Task: estimate the DFT-PBE result for InSc2N3 (Immm) (remark: doubtful).
Answer: lowest zone-center optical phonon frequency (negative if imaginary) 129.8 cm-1

Task: estimate the DFT-PBE result for hexagonal close-packed aluminum.
Answer: bulk modulus K 77 GPa
In the lab, Al (Fm-3m) shows a bulk modulus of 70 GPa (approximate).

Task: estimate the DFT-PBE result for ordered Ga$_{0.625}$Al$_{0.375}$N (Cm) (-2.4% biaxial strain parallel to (001)).
Answer: volume per atom 10.9 A^3/atom

Q: What does PBEsol+D3(BJ) give for 2H-copper gallium oxide (remark: without LO-TO splitting)?
A: The highest Γ-point phonon frequency is 778 cm-1.
Measurements on CuGaO2 (rhombohedral delafossite, R-3m) find a highest zone-centre phonon of 729 cm⁻¹ (Raman spectroscopy).

Q: What does WC give for SnSiO4 (F222)?
A: The calculated energy gap is 2.50 eV.

Task: estimate the DFT-PBEsol result for LaAgO$_2$ (R$\bar{3}$m) (uniaxial strain ε = +1% along [0001]) (remark: without LO-TO splitting).
Answer: highest Γ-point phonon frequency 571 cm-1

Q: What does r2SCAN+D3(BJ) give for Al$_3$B$_5$P$_8$ (P3m1)?
A: The volume per atom is 14.6 A^3/atom.

Q: What does TPSS give for Cd2HgZnS4 (P3m1) (-1.6% biaxial strain in the (0001) plane)?
A: The electron band mass is 0.11 m_0.

Task: estimate the optB88-vdW result for Hf$_3$Al$_3$C$_5$ (P6$_3$/mmc) (+1% biaxial strain parallel to (0001)).
Answer: calculated energy gap 0.00 eV

Task: estimate the DFT-PBEsol result for BaSrSn$_2$Se$_6$ (Imm2).
Answer: volume per atom 28.5 A^3/atom

Task: estimate the EAM (force field) result for L12 Pt3Fe (Pm-3m) (remark: not the ground state).
Answer: Voigt–Reuss–Hill shear modulus 78.42 GPa, E$_{VRH}$ 214.9 GPa, elastic stiffness constant C$_{11}$ 346.4 GPa, elastic stiffness constant C$_{12}$ 239.4 GPa, elastic stiffness constant C$_{44}$ 101.3 GPa and isotropic Poisson ratio (VRH) 0.370

Q: What does rev-vdW-DF2 give for Ge$_2$GaSbTe$_5$ (R3m)?
A: The mass per unit volume is 6.202 g/cm^3, the average nearest-neighbour interatomic distance is 2.892 Å, the unit-cell parameter a is 4.164 Å, the lattice constant c is 52.15 Å and the average distance from the Ga site to its 6 nearest neighbors is 2.934 Å.

Q: What does PET-OMat-S (machine-learned potential) give for ZrNb$_3$Si$_4$ (Pm)?
A: The bulk modulus K is 173 GPa.

Task: estimate the MACE-MPA-0 (machine-learned potential) result for InAlO$_3$ (R3m) (-3% biaxial strain parallel to (11$\bar{2}$0)).
Answer: energy difference ΔE with respect to the unstrained lattice 17.77 meV atom⁻¹ and average in-plane stress (tensile positive) -8.367 GPa

Task: estimate the DFT-PBE result for CsCl-type LiHg (in the unit cell of LiIn) (remark: without LO-TO splitting).
Answer: highest Γ-point phonon frequency 211 cm-1

Q: What does PBE+D3(BJ) give for hafnium tetrachloride (P2/c)?
A: The lowest zone-center optical phonon frequency (negative if imaginary) is 39.30 cm-1, the average ε$_∞$ is 3.242 and the mean long-wavelength refractive index is 1.800.